{"formula": "Ca2YInSe5", "sg": "Cmc21, orthorhombic", "xc": "r²SCAN", "remark": "doubtful: it includes the strain energy of another functional's geometry", "ΔE_f [eV atom⁻¹]": -1.8}
{"formula": "hafnium nitride (HfN)", "sg": "P63/mmc, hexagonal", "case": "P63/mmc before relaxation", "observed": "HfN (cubic, Fm-3m): density = 13.84 g/cm³ (theoretical)", "xc": "PBE", "lattice parameter a [Å]": 3.156, "c-axis length [Å]": 5.446, "ρ [g/cm^3]": 13.61, "mean nearest-neighbour distance [Å]": 2.274, "smallest separation between any hafnium atom and another atom [Å]": 2.274}
{"formula": "HfSnS2Se2", "case": "two-dimensional (2D) nanosheet, ΔL/L_0 = +3% along the in-plane direction orthogonal to a shortest lattice vector, other dimensions clamped", "xc": "HSE06", "remark": "doubtful", "VBM depth below vacuum [eV]": 6.3}
{"formula": "rock-salt indium nitride", "sg": "Fm-3m, cubic", "observed": "InN (P63mc): Debye temperature = 660 K (298 K)", "xc": "r²SCAN", "ν_VRH": 0.258, "longitudinal sound velocity v_l (polycrystalline) [km s⁻¹]": 6.236, "transverse acoustic velocity v_T in polycrystalline form [km s⁻¹]": 3.559, "elastic-constant Debye temperature T_D [K]": 505.1}
{"formula": "CuBiOTe", "sg": "P4/nmm, tetragonal", "observed": "a = 4.039, c = 9.527 Å (293 K, neutron powder diffraction)", "xc": "PBEsol", "lattice parameter a [Å]": 4.000, "c-axis length [Å]": 9.518, "ρ [g/cm^3]": 9.075, "mean nearest-neighbour distance [Å]": 2.486}
{"formula": "Sc2MnRh5C2", "sg": "P4/mbm, tetragonal", "xc": "PBE", "magnetization M [μ_B/atom]": 0.4}
{"formula": "CsRbSnI6", "sg": "F-43m", "xc": "rSCAN", "calculated minimum direct band gap [eV]": 0.153}
{"formula": "Ru2GeSi", "sg": "P21, monoclinic", "case": "-1.5% axial strain in the [010] direction", "xc": "PET-OMat-S (machine-learned potential)", "remark": "without LO-TO splitting", "highest phonon wavenumber at q = 0 (without LO–TO splitting) [cm⁻¹]": 412}
{"formula": "GeSSe", "case": "two-dimensional (2D) nanosheet, strained -0.8% along both in-plane axes", "xc": "PBE", "remark": "doubtful", "VBM depth below vacuum [eV]": 5.7}
{"formula": "Nb8C3N5", "sg": "Amm2", "case": "+0.75% uniaxial strain along [010]", "xc": "PBEsol", "maximum first-shell Nb–neighbour separation r_max [Å]": 2.261, "mean transverse normal strain [%]": -0.124}
{"formula": "ZrMoTe4", "sg": "P-6m2, hexagonal", "case": "(0001) biaxial strain, ε_∥ = +4.5%, ε_⊥ = 0", "xc": "rev-vdW-DF2", "mean nearest-neighbour distance [Å]": 2.869, "smallest first-neighbour distance of molybdenum [Å]": 2.817, "maximum first-shell Mo–neighbour separation r_max [Å]": 2.817}
{"formula": "Sc3CoB2C2", "sg": "Imm2, orthorhombic", "case": "biaxial ε_∥ = -0.5%, (010) plane", "xc": "PET-OMat-S (machine-learned potential)", "average volume per atom [A^3/atom]": 12}
{"formula": "Zr2Pt2SSe7", "sg": "P3m1", "xc": "LDA", "remark": "doubtful: it includes the strain energy of another functional's geometry", "ΔE_f [eV atom⁻¹]": -0.9}
{"formula": "K4Na4SiGe3As8", "sg": "C2, monoclinic", "case": "biaxial ε_∥ = -3.6%, (001) plane", "xc": "PBE", "maximum first-shell As–neighbour separation r_max [Å]": 2.500, "strain component in the direction normal to (001) [%]": 3.930}
{"formula": "Cs2Zn3N2S", "sg": "P6/mmm", "xc": "PBE", "ΔE_f [eV atom⁻¹]": -0.1}
{"formula": "La2Mn3Ir3Ge4", "sg": "P2/m, monoclinic", "case": "biaxial ε_∥ = -1.5%, (001) plane", "xc": "PBEsol", "lattice parameter a [Å]": 5.382, "cell parameter along the b axis [Å]": 7.559, "c-axis length [Å]": 5.529, "ρ [g/cm^3]": 10.98, "mean nearest-neighbour distance [Å]": 2.563, "smallest first-neighbour distance of germanium [Å]": 2.408}
{"formula": "NiAuZn2Ge2", "sg": "R3m, rhombohedral", "xc": "PET-OMat-S (machine-learned potential)", "average volume per atom [A^3/atom]": 17}
{"formula": "Ag2CuPb", "sg": "Pmn21, orthorhombic", "xc": "r²SCAN", "calculated band gap E_g [eV]": 0.0}
{"formula": "GeSi3C3Sn", "sg": "R3m, rhombohedral", "xc": "PBEsol", "lattice parameter a [Å]": 3.335, "c-axis length [Å]": 34.52, "ρ [g/cm^3]": 4.668, "mean nearest-neighbour distance [Å]": 1.981}
{"formula": "LaFe3Sn2", "sg": "P6/mmm", "case": "+0.8% biaxial strain in the (0001) plane", "xc": "MACE-MPA-0 (machine-learned potential)", "E(ε) − E(0) [meV/atom]": 1.461, "average in-plane stress (tensile positive) [GPa]": 1.489}
{"formula": "zirconium titanate (ZrTiO4)", "sg": "Cmmm, orthorhombic", "case": "biaxial ε_∥ = +2%, (001) plane", "observed": "unstrained ZrTiO4 (alloy, Pbcn): band gap = 3.65 eV (diffuse reflectance at room temperature)", "xc": "GW (G0W0@PBEsol)", "calculated band gap E_g [eV]": 3.4}
{"formula": "L12 ZnPt3", "sg": "Pm-3m, cubic", "case": "using the NiPt3 cell parameters", "xc": "PBE", "electronic DOS in a window of about ±0.4 eV centered on the Fermi energy [states/eV per atom]": 0.762}
{"formula": "dipotassium tungstate (K2WO4)", "sg": "Fd-3m, cubic", "observed": "K2WO4 (C2/m): volume = 18.36 Å³/atom (diffraction)", "xc": "PBE", "average volume per atom [A^3/atom]": 18}
{"formula": "BaAl2TiO6", "sg": "P21/m, monoclinic", "xc": "rigid-ion Morse (force field)", "average volume per atom [A^3/atom]": 13}
{"formula": "Ba2ScNbO6", "sg": "P4/mmm, tetragonal", "xc": "HSEsol", "calculated minimum direct band gap [eV]": 1.942}
{"formula": "Ag2TaNbO6", "sg": "C2/c", "xc": "PBE", "⟨d⟩ from the Ag site to its 4 NNs [Å]": 2.412}
{"formula": "zinc-blende InSb", "sg": "F-43m", "case": "at 2 GPa", "observed": "InSb (zinc blende, F-43m) at ambient pressure: highest zone-centre phonon = 180 cm⁻¹ (Raman spectroscopy)", "xc": "PBE", "remark": "without LO-TO splitting", "highest phonon wavenumber at q = 0 (without LO–TO splitting) [cm⁻¹]": 175}
{"formula": "MoRe6Co", "sg": "P-6m2, hexagonal", "case": "biaxial ε_∥ = +1%, (11-20) plane", "xc": "PBEsol", "remark": "doubtful: the average over energy may be far from the value at the Fermi level itself, and can even change the other way", "electronic DOS in a window of about ±0.2 eV centered on the Fermi energy [states/eV per atom]": 0.857}
{"formula": "WMoN2", "sg": "P-3m1, trigonal", "xc": "LAK", "remark": "doubtful: it includes the strain energy of another functional's geometry", "ΔE_f [eV atom⁻¹]": -0.2}
{"formula": "WSSe", "case": "two-dimensional (2D) nanosheet, strained +0.75% along both in-plane axes", "xc": "PBE", "calculated minimum direct band gap [eV]": 1.605}
{"formula": "InScNiO4", "sg": "I4mm", "xc": "PBEsol", "average volume per atom [A^3/atom]": 11}
{"formula": "Li2MgZrO4", "sg": "I-4m2, tetragonal", "case": "+1.6% axial strain in the [001] direction", "xc": "r²SCAN", "average volume per atom [A^3/atom]": 10}